{"formula": "MoP2", "sg": "Cmc21, No. 36", "xc": "vdW-DF3-opt1", "average volume per atom [Å^3/atom]": 14.7}
{"formula": "TiRhZn", "sg": "P-3m1, No. 164", "xc": "MACE-MPA-0 (machine-learned potential)", "average volume per atom [Å^3/atom]": 14.7}
{"formula": "CsCu3SSe", "sg": "P3m1, No. 156", "xc": "r2SCAN+SOC", "average electron effective mass [mₑ]": 0.57}
{"formula": "PSF3", "sg": "Pmn21, No. 31", "case": "under 0.5 GPa pressure", "xc": "PBEsol+D3", "average volume per atom [Å^3/atom]": 15.9}
{"formula": "Ba3SrO4", "sg": "Pm-3m, No. 221", "xc": "r²SCAN", "average volume per atom [Å^3/atom]": 20.4}
{"formula": "Li2TeIBr5", "sg": "Cm", "case": "+1% uniaxial strain along [100]", "xc": "PET-OMat-S+D3(BJ) (machine-learned potential)", "strain energy per atom [meV/atom]": 0.338, "uniaxial normal stress (compression negative) [GPa]": 0.384}
{"formula": "Ca2Rh3Pt2B4", "sg": "Fmmm", "xc": "SevenNet-0 (machine-learned potential)", "G_VRH [GPa]": 41.04, "E_Hill [GPa]": 113.8, "Poisson's ratio from the Hill-averaged bulk and shear moduli": 0.387, "longitudinal wave velocity of the polycrystalline aggregate [km/s]": 5.061, "polycrystalline shear wave velocity [km/s]": 2.175, "θD from the mean sound velocity [K]": 301.4}
{"formula": "Sr2LaSi6", "sg": "P6/mmm, No. 191", "xc": "r²SCAN", "remark": "doubtful", "D(E) averaged from about 0.2 eV below to about 0.2 eV above EF [states/eV per atom]": 0.574}
{"formula": "Cd3Zn2S3Se2", "sg": "R3m", "xc": "r²SCAN", "total (electronic + ionic) dielectric constant": 9.4}
{"formula": "VCu", "sg": "P4/mmm, No. 123", "xc": "PBEsol", "remark": "doubtful", "D(E) averaged from about 0.2 eV below to about 0.2 eV above EF [states/eV per atom]": 1.102}
{"formula": "Pb3Ge5", "sg": "Pmm2, No. 25", "case": "at the lattice parameters of Sn3Ge5", "xc": "HSEsol", "theoretical band gap [eV]": 0.00}
{"formula": "Sr", "sg": "Fm-3m, No. 225", "xc": "vdW-DF2", "average volume per atom [Å^3/atom]": 54.4, "experiment": "volume 56.32 Å³/atom (diffraction)"}
{"formula": "In2Ga3P3Se3", "sg": "Pmm2", "xc": "r²SCAN", "average volume per atom [Å^3/atom]": 24.3}
{"formula": "Ba2CaC3N6", "sg": "C2/m, No. 12", "xc": "PBEsol", "average high-frequency dielectric constant": 3.422, "orientationally averaged refractive index in the long-wavelength limit": 1.850}
{"formula": "Ag5Cu4", "sg": "I4/mmm, No. 139", "xc": "PBEsol", "bulk modulus B [GPa]": 136}
{"formula": "WCo3Al2", "sg": "P4/mmm, No. 123", "case": "-0.75% isotropic strain within the (001) plane", "xc": "PET-OMat-S (machine-learned potential)", "average volume per atom [Å^3/atom]": 12.0}
{"formula": "InGa4AlP6", "sg": "P3m1, No. 156", "xc": "PBEsol", "polycrystalline shear wave velocity [km/s]": 3.421, "θD from the mean sound velocity [K]": 410.2}
{"formula": "Sr2TiAlO6", "sg": "Fm-3m, No. 225", "xc": "HSE12+SOC", "D(E) averaged from about 0.2 eV below to about 0.2 eV above EF [states/eV per atom]": 0.310}
{"formula": "RbBa2O6At", "sg": "R-3, No. 148", "xc": "PBEsol", "average electron effective mass [mₑ]": 0.69}
{"formula": "YNbO4", "sg": "Cmcm, No. 63", "xc": "r2SCAN+D3(BJ)", "average volume per atom [Å^3/atom]": 15.9, "experiment": "YNbO4 (C2/c): volume 12.22 Å³/atom (diffraction)"}
{"formula": "HgTl", "sg": "Pm-3m, No. 221", "xc": "r²SCAN", "D(E) averaged from about 0.2 eV below to about 0.2 eV above EF [states/eV per atom]": 0.515, "average electron speed at the Fermi level [10⁵ m/s]": 11.20}
{"formula": "SnGe", "sg": "P3m1, No. 156", "case": "ε_biax = +1.5% in the (11-20) plane, all other strains zero", "xc": "PBEsol", "strain energy per atom [meV/atom]": 4.974, "mean in-plane normal stress in the tension-positive convention [GPa]": 1.817}
{"formula": "GdCuO2", "sg": "P63/mmc, No. 194", "case": "under 1.5 GPa pressure", "xc": "DD-r2SCANH", "largest local magnetic moment (spin contribution) [Bohr magnetons]": 6.944}
{"formula": "Nb2HgCl6", "sg": "C2/m, No. 12", "xc": "rVV10", "bulk modulus B [GPa]": 23}